DFT results

1. Sc4Al3Ru (Im-3m): PET-OMat-S (machine-learned potential) formation energy from the elements -0.50 eV per atom
2. Li3As (P63/mmc): GGA-PBEsol volume per atom 15.7 A^3/atom; vs experimental value: volume = 16.27 Å³/atom (diffraction)
3. rutile HfO2, at 6 gigapascals: GGA-PBE volume per atom 12.4 A^3/atom; vs experimental value: HfO2 (P21/c) at ambient pressure: volume = 11.53 Å³/atom (diffraction)
4. Bi1 Ca4 O1 P1 (I4mm): WC calculated lowest direct band-gap energy E_dir 1.207 eV
5. S3 Te1 Ti4 (P-6m2): GGA-PBE unit cell dimension a 3.358 Å, lattice parameter c 13.41 Å, density 5.263 g/cm³, ⟨dNN⟩ 2.524 Å
6. Mn2 Se1 Te1 (P2/m), uniaxial strain ∥ [001]: +3%: rSCAN calculated bandgap energy 0.60 eV; vs experimental value: Mn2 Se1 Te1 (alloy, P63mc): band gap = 2.7 eV (film, UV-visible optical transmission)
7. MgHg4SSe4 (Imm2): GGA-PBEsol density 7.058 g/cm³, ⟨dNN⟩ 2.600 Å, unit cell dimension a 4.295 Å, lattice parameter b 4.301 Å, lattice parameter c 29.92 Å, average distance from the Hg site to its 4 nearest neighbors 2.645 Å
8. Ge1 O4 Si1 (C222_1), -1% equibiaxial strain in (010): MACE-MPA-0 (machine-learned potential) volume per atom 15.4 A^3/atom
9. Ag1 Co4 Pd1 Sn2 (R3m): PET-OMat-S (machine-learned potential) formation energy from the elements 0.18 eV per atom
10. B6 N5 P1 (R3): PET-OMat-S (machine-learned potential) Voigt–Reuss–Hill shear modulus 294.9 GPa, E_VRH 666.7 GPa, C11 737.5 GPa, C12 132.2 GPa, C13 43.20 GPa, C33 794.6 GPa
11. Ga1 Na1 P2 S7 (C2): GGA-PBE formation energy from the elements -0.44 eV per atom
12. HfNBr, sheet, +3% biaxial strain in its plane: GGA-PBE (remark: without LO-TO splitting) ω_max(Γ) 594 cm⁻¹
13. LaYCo6Sn4 (P6/mmm): PET-OMat-S (machine-learned potential) Voigt–Reuss–Hill shear modulus 68.55 GPa, E_VRH 171.9 GPa, C11 191.3 GPa, C12 57.90 GPa, C13 75.57 GPa, C33 262.5 GPa
14. Fe1 K1 S1 Se1 (Cc): GGA-PBE (remark: not the ground state) unit cell dimension a 7.173 Å, lattice parameter b 11.55 Å, lattice parameter c 5.484 Å, density 3.260 g/cm³, ⟨dNN⟩ 2.510 Å, conventional unit-cell parameter β 112.6 degrees
15. chalcopyrite CuAlSe2 (I-42d): GGA-PBE volume per atom 22.5 A^3/atom; vs experimental value: volume = 21.54 Å³/atom (diffraction)
16. Br12 Ca1 Cs4 Pb3 (Im-3m): r²SCAN density 4.377 g/cm³, ⟨dNN⟩ 3.166 Å, unit cell dimension a 11.78 Å, average distance from the Ca site to its 6 nearest neighbors 2.880 Å
17. B2 Hf1 Ti1 (Pmc2_1): LAK (remark: doubtful: it includes the strain energy of another functional's geometry) formation energy from the elements -0.78 eV per atom
18. Ag4 Ru1 (P-1): r²SCAN (remark: not the ground state; doubtful: it includes the strain energy of another functional's geometry) formation energy from the elements 0.41 eV per atom
19. Bi1 Ge2 K1 P4 (I-4): GGA-PBE density 4.358 g/cm³, ⟨dNN⟩ 2.494 Å, unit cell dimension a 6.884 Å, lattice parameter c 8.319 Å, average distance from the K site to its 4 nearest neighbors 2.970 Å
20. Cd2 S1 Te1 (P3m1), uniaxial strain ∥ [11-20]: +1%: Stillinger-Weber (force field) ΔE vs. the undeformed cell 0.588 meV per atom, stress along the uniaxial loading direction (positive for tension) 0.635 GPa
21. Ba2 O6 Pb1 Zr1 (P4/mmm): GGA-PBEsol calculated lowest direct band-gap energy E_dir 1.836 eV
22. Cu1 Ni1 V1 (Imm2), uniaxial strain ∥ [001]: -1.5%: LDA (remark: doubtful: the k-mesh, or the interpolation on it, may be too coarse) electronic DOS g(EF) 0.669 states/eV per atom
23. β-Si3N4, uniaxial strain ∥ [0001]: +2.4%: MACE-MPA-0 (machine-learned potential) volume per atom 10.7 A^3/atom; vs experimental value: unstrained Si3N4 (P63/m): volume = 10.40 Å³/atom (295 K, diffraction)
24. Ba2 Fe3 La1 O9 (P-3m1), uniaxial strain ∥ [11-20]: +2%: LDA unit cell dimension a 5.431 Å, lattice parameter c 6.584 Å, density 7.072 g/cm³, ⟨dNN⟩ 2.069 Å, minimum distance from La to its nearest neighbors 2.613 Å, d_max from La to its first coordination shell 2.767 Å
25. B1 Ga1 P2 (R3m), (0001) in-plane biaxial strain of +1.6%, no out-of-plane cell relaxation: HSE06@PBE calculated bandgap energy 1.38 eV
26. ScCu2InO4 (P-3m1): WC (remark: doubtful) directionally averaged hole effective mass (harmonic mean) 1.179 m_0
27. Se5 Te3 W4 (P3m1), -2.4% equibiaxial strain in (0001): PBE+D3(BJ) volume per atom 20.6 A^3/atom
28. Ge7 Si1 (Cm), -1% equibiaxial strain in (010): GGA-PBE mean density of states in a window of roughly ±0.2 eV centred on EF 0.023 states/eV per atom, ΔE vs. the undeformed cell 2.240 meV per atom, average in-plane normal stress (+ tensile, − compressive) -1.563 GPa
29. Au2 Se3 (Fdd2): MACE-MPA-0 (machine-learned potential) (remark: without LO-TO splitting) ω_max(Γ) 204 cm⁻¹
30. Li1 O5 Ti1 W1 (Amm2), uniaxial strain ∥ [001]: +0.75%: CHGNet 0.3.0 (machine-learned potential) volume per atom 12.1 A^3/atom
31. S1 Se1 Zr1, free-standing 2D crystal: RPBE electron affinity (EA) 5.04 eV
32. stannite Cu2ZnGeS4 (I-42m): GGA-PBEsol calculated bandgap energy 0.38 eV; vs experimental value: band gap = 2.25 eV (stannite, 300 K, direct)